Calculated properties

1. Cs2Sn4Se9 in C2: r²SCAN volume 34.6 Å³ per atom
2. RbCuO in Cmcm: r²SCAN volume 23.5 Å³ per atom [expt.: RbCuO (I4/m): volume = 22.12 Å³/atom (diffraction)]
3. VMoCo2 in Fm-3m: GGA-PBE volume 12.9 Å³ per atom
4. ZrSnSe3 in R-3: HSE06+D3 volume 26.4 Å³ per atom
5. NaSbBr6 in P42/m: r2SCAN+rVV10 volume 30.9 Å³ per atom
6. ZrCoGeH in P4/nmm: r²SCAN volume 12.0 Å³ per atom
7. Ta6Ga2CN in Fm-3m: r²SCAN volume 15.2 Å³ per atom
8. LiMgB in P63/mmc: r²SCAN volume 14.8 Å³ per atom
9. Li2CoH7 in Imm2, nonmagnetic calculation: r²SCAN volume 7.0 Å³ per atom
10. Cd2In2S5 in R3m, no spin: r2SCAN+rVV10 volume 24.0 Å³ per atom
11. Th2S3-type Ti2O3: GGA-PBE volume 9.3 Å³ per atom [expt.: Ti2O3 (R-3c): volume = 10.44 Å³/atom (diffraction)]
12. ZnIn2S4 in Cmc21: r2SCAN+rVV10 volume 23.7 Å³ per atom [expt.: ZnIn2S4 (R3m): volume = 22.90 Å³/atom (diffraction)]
13. Cu4TiS4 in P-43m: r2SCAN+rVV10 volume 16.9 Å³ per atom
14. Li2MgCl4 in Fd-3m: GGA-PBE volume 21.0 Å³ per atom
15. Cs2PbI2Cl2 in I4/mmm: r2SCAN+rVV10 volume 42.9 Å³ per atom
16. Tl2MnSnTe4 in I-42m: r²SCAN volume 33.4 Å³ per atom [expt.: volume = 31.72 Å³/atom (175 K, diffraction)]
17. Ca2CoRuO6 in R-3: r2SCAN+rVV10 volume 10.6 Å³ per atom
18. NbVI6 in P2/m: r2SCAN+rVV10 volume 34.6 Å³ per atom
19. BaRuPdSb2 in P4/nmm: r²SCAN volume 24.6 Å³ per atom
20. Li3Ni2Ga3 in Pn-3m: r²SCAN volume 12.4 Å³ per atom
21. LiMn2ScO4 in Cmmm: r2SCAN+U volume 10.6 Å³ per atom
22. CsCo2As2 in I4/mmm: r²SCAN volume 21.5 Å³ per atom
23. Tl3TaS4 in R3c: GGA-PBE volume 36.5 Å³ per atom [expt.: Tl3TaS4 (I-43m): volume = 28.20 Å³/atom (diffraction)]
24. manganochromite (MnCr2O4): r²SCAN volume 10.6 Å³ per atom [expt.: volume = 10.72 Å³/atom (diffraction)]
25. Zn2Ni3OsO8 in R-3m: r²SCAN volume 10.5 Å³ per atom
26. PbPdF6 in R-3: r²SCAN volume 14.8 Å³ per atom
27. Y2CoCrO6 in P21/c: r²SCAN volume 10.6 Å³ per atom
28. RbBiO3 in R-3: r²SCAN volume 18.4 Å³ per atom
29. Cs3FeCl5 in Cmcm: r2SCAN+U volume 32.2 Å³ per atom
30. Gd2NBr2 in R-3m: r2SCAN+rVV10 volume 23.0 Å³ per atom
31. Si2O3Br2 in R3: r2SCAN+rVV10 volume 20.5 Å³ per atom
32. PdIrF7 in Imma: GGA-PBE volume 16.4 Å³ per atom